formula; symmetry; case; theory; remark; result; expt.
ceria (CeO2); Fm-3m; +1% uniaxial strain along [111]; LAK; doubtful; me* 3.62 mₑ; -
zinc-blende InSb; F-43m; -; r2SCANh; -; calculated bandgap 0.6 eV; band gap 0.18 eV (zincblende, 298 K)
rock-salt HfC; Fm-3m; -; PET-OMAD-S (machine-learned potential); -; "aggregate compressional wave velocity VP 5.841 km s⁻¹; transverse acoustic velocity vT in polycrystalline form 3.520 km s⁻¹; Debye characteristic temperature from elastic data 502.8 K"; Debye temperature 461 K (NaCl type, 298 K, diffraction, X-ray Debye-Waller factors)
InBN2; P-4m2; -1% (001) biaxial strain; HSE06@PBE; -; calculated bandgap 1.9 eV; -
intermetallic Pd2Cd3; P-3m1; -; PET-OMAD-S (machine-learned potential); -; bulk modulus 100 GPa; -
3R-copper aluminum oxide; -; uniaxial ε_[11-20] = +1.5%, ε⊥ = 0; PET-OMAD-S (machine-learned potential); -; "total energy per atom referenced to zero strain 1.949 meV per atom; stress along the uniaxial loading direction (positive for tension) 4.129 GPa"; -
CaMg2Sb2 (calcium magnesium antimonide); P-3m1; -; PBEsol; -; "wavenumber of the lowest-lying optical phonon at the Brillouin zone centre (negative if imaginary) 77.35 1/cm; directionally averaged lattice thermal conductivity κL at 300 K 5.043 W m-1 K-1; κph(300 K) perpendicular to the c axis 5.037 W m-1 K-1; c-axis κ_lat at 300 K 5.055 W m-1 K-1; lattice thermal conductivity (κxx + κyy + κzz)/3 at 300 K with one isotope per element 5.098 W m-1 K-1"; thermal conductivity 4.55 W/(m K) (polycrystal, 295 K, laser flash)
intermetallic TiTaW2; Cmm2; -; rev-vdW-DF2; -; calculated bandgap 0.0 eV; -
ordered Ge0.75Si0.25; P-4m2; +1.5% [001] uniaxial strain; GFN1-xTB (tight binding); -; "total energy per atom referenced to zero strain 1.202 meV per atom; stress along the uniaxial loading direction (positive for tension) 1.095 GPa"; -
Li2AuSn; F-43m; at 8 GPa; PBEsol; -; "density of states within about 0.2 eV of the Fermi energy 0.228 states/eV per atom; mean Fermi speed 11.21 10⁵ m/s; G_VRH 33.31 GPa; VRH Young's modulus 90.29 GPa; single-crystal elastic constant C11 120.1 GPa; single-crystal elastic constant C12 95.93 GPa"; -
α-calcium fluoride; -; +2% (111) biaxial strain, out-of-plane dimension fixed; PET-OMat-S (machine-learned potential); -; "total energy per atom referenced to zero strain 5.868 meV per atom; half-trace of the in-plane stress tensor (compression negative) 3.182 GPa"; -
Au2AgIn; P3m1; -; PBEsol; without LO-TO splitting; highest Γ-point phonon frequency 168 1/cm; -